α-quartz silica, external pressure of 16 GPa | GW (G0W0 from PBE) | computed smallest direct gap 9.762 eV; vs experimental value: SiO2 (P42/mnm) at ambient pressure: optical gap = 8.75 eV (single crystal, 290 K, optical absorption threshold)
marcasite-type osmium diantimonide | DFT-LDA | computed smallest direct gap 0.758 eV
monoclinic NiP2 (C2/c), -1.6% biaxial strain in the (100) plane | HSEsol | computed smallest direct gap 1.394 eV; vs experimental value: unstrained NiP2 (monoclinic, C2/c): band gap = 0.5 eV (polycrystal, thermal gap, extrapolated to 0 K, resistivity versus temperature)
tetragonal lead titanate (P4mm) | RPBE | computed smallest direct gap 2.404 eV
SnSSe (P-3m1), -2.4% biaxial strain in the (0001) plane | PBE0@PBE | computed smallest direct gap 2.512 eV
WMo3S8 (Cm) | PBE+D3(BJ) | computed smallest direct gap 1.441 eV
lead selenide, 2D sheet | HSE06+D3(BJ) | computed smallest direct gap 2.663 eV
CdZn4S5 (P3m1), +2% (0001) biaxial strain | HSE06@PBE | computed smallest direct gap 2.543 eV; vs experimental value: CdZn4S5 (alloy, F-43m): band gap = 3.25 eV (film, 190 nm, optical absorption)